Computed values

LiAgAuSn (space group F-43m, #216); r²SCAN; density of states within about 0.2 eV of the Fermi level: 0.224 states/eV per atom
RhIrAl2 (space group P4/mmm, #123); PET-OMat-S (machine-learned potential); lowest optical phonon at the zone centre (negative if imaginary): 132.3 cm⁻¹
AlGa3P4 (space group P-43m, #215), lattice parameters set to AlIn3P4 values; PBE0; calculated smallest direct gap: 2.415 eV
Sn3SiS4Se4 (space group P-3m1, #164); vdW-DF (remark: doubtful: the gap is so narrow that the bands may be inverted); electron effective mass: 0.18 m_e
HfSiC2 (space group R3m, #160); GGA-PBE (remark: doubtful: the cell is unstable against strain in DFT); elastic constant C11: 288.1 GPa; elastic constant C12: 87.47 GPa; elastic constant C13: 92.01 GPa; elastic constant C33: 362.6 GPa; elastic constant C44: -1.84 GPa
W2Si3C5 (space group R3m), -2% uniaxial strain along [0001]; GGA-PBEsol; lattice constant a: 3.114 Å; lattice constant c: 39.82 Å; density: 7.629 g/cm³; mean distance to the nearest neighbour: 1.916 Å; shortest distance from C to its first shell of neighbours: 1.875 Å; longest distance from C to its first shell of neighbours: 2.076 Å
Pb2SnZr3O9 (space group P4/mmm); GGA-PBE (remark: doubtful: it includes the strain energy of another functional's geometry); formation energy: -2.5 eV/atom
TaNbCN (space group Pmm2, #25), uniaxially strained by +1% along [010]; PET-OMat-S (machine-learned potential); volume: 11 Å³/atom
Ni3Zn (space group Pm-3m, #221); WC; density of states within about 0.2 eV of the Fermi level: 1.032 states/eV per atom; mean Fermi velocity: 2.487 10⁵ m/s; spin polarisation near the Fermi level: -37.64 %; largest spin moment on one atom: 0.433 μB
NbMoAs2 (space group Pmm2, #25), +3% (010) biaxial strain; PET-OMAD-S (machine-learned potential); energy relative to the unstrained cell: 17.96 meV/atom; mean in-plane stress, positive in tension: 5.525 GPa
rammelsbergite (nickel diarsenide) (space group Pnnm, #58), +2.4% (001) biaxial strain; rev-vdW-DF2; volume: 17 Å³/atom [experiment: unstrained NiAs2 (Pnnm): volume = 16.29 Å³/atom (diffraction)]
PdPBr (space group P2_12_12_1, #19); GGA-PBE; lattice constant a: 5.774 Å; lattice constant b: 6.728 Å; lattice constant c: 6.749 Å; density: 5.505 g/cm³; mean distance to the nearest neighbour: 2.330 Å; shortest distance from Pd to its first shell of neighbours: 2.320 Å
Hf3Zr2O10 (space group R-3m), +4.5% biaxial strain in the (10-10) plane; LDA; calculated band gap: 3.1 eV
Sn4S3Se5 (space group P3m1, #156), lattice parameters set to Mo4S3Se5 values; LDA; density of states within about 0.4 eV of the Fermi level: 0.613 states/eV per atom
GaAlN2 (space group P3m1, #156); GW (G₀W₀@PBE); calculated smallest direct gap: 3.892 eV
beta-chromium orthophosphate; r²SCAN (remark: not the ground state); electron effective mass: 1.15 m_e
Ga2NP (space group P-4m2, #115); r²SCAN; bulk modulus: 127 GPa
SnGe4Te5 (space group R3m); rSCAN; volume: 29 Å³/atom
TaNbN2 (space group Pmmn, #59); optB88-vdW (remark: doubtful: it includes the strain energy of another functional's geometry); formation energy: -1.2 eV/atom
SiSn (space group P63/mmc); revTPSS (remark: doubtful: it includes the strain energy of another functional's geometry); energy relative to the R3m structure: 132.7 meV/atom
Sn2GeSi (space group Pmm2, #25), uniaxially strained by -1% along [001]; GGA-PBE; calculated band gap: 0.0 eV
SiGe (space group P3m1, #156), uniaxially strained by +2% along [0001]; GW (G₀W₀@PBE); calculated band gap: 0.8 eV [experiment: Si0.5Ge0.5 (alloy, amorphous): optical gap = 1.45 eV (film, hydrogenated a-Si,Ge:H, about 50 at.% Ge, glow discharge, Tauc plot)]
AsAlNP (space group R3m, #160); PET-MAD-S 1.6 (machine-learned potential); volume: 17 Å³/atom
RbLaAsCl (space group R3m); SevenNet-0 (machine-learned potential); volume: 34 Å³/atom